We ran PBEsol on GaBP2 in P-4m2 (biaxially strained by +2% in the (001) plane) and found that its bulk modulus is 105 GPa.

We ran r²SCAN on hexagonal magnesium diboride and found that its bulk modulus is 153 GPa. In experiments on it, the bulk modulus is 151 GPa (X-ray powder diffraction in diamond anvil cell).

We ran PET-OMAD-S (machine-learned potential) on alpha-nickel(II) sulfide in P6_3/mmc and found that its bulk modulus is 145 GPa. In experiments on it, the bulk modulus is 156 GPa (NiAs type, isothermal, powder XRD).

When In2GaP2As in I-4m2 is calculated with PBEsol, the bulk modulus is 67 GPa.

When wurtzite zinc oxide in P6_3mc is calculated with PBEsol, the bulk modulus is 147 GPa. Experimentally, it has a bulk modulus of 136 GPa (wurtzite (B4), powder, 300 K, high-pressure XRD).

We ran PBEsol on CuAu-type NbIr and found that its bulk modulus is 283 GPa. In experiments on it, the bulk modulus is 301 GPa (CuAu type).

When the Pt-K compound PtK2 in Fm-3m is calculated with PET-OMAD-S (machine-learned potential), the bulk modulus is 10 GPa.

When InAl2SbAs2 in I-4m2 is calculated with PBE, the bulk modulus is 54 GPa.

When fcc scandium dihydride is calculated with PET-OMAD-S (machine-learned potential), the bulk modulus is 96 GPa. In the lab, it shows a bulk modulus of 114 GPa.

When the In-W compound InW3 in Fm-3m is calculated with PET-MAD-S 1.6 (machine-learned potential), the bulk modulus is 244 GPa.

When InBP2 in P-4m2 is calculated with PET-OMAD-S (machine-learned potential), the bulk modulus is 100 GPa.

We ran PBE on bcc tungsten and found that its bulk modulus is 309 GPa. When it is measured, the bulk modulus is 307 GPa.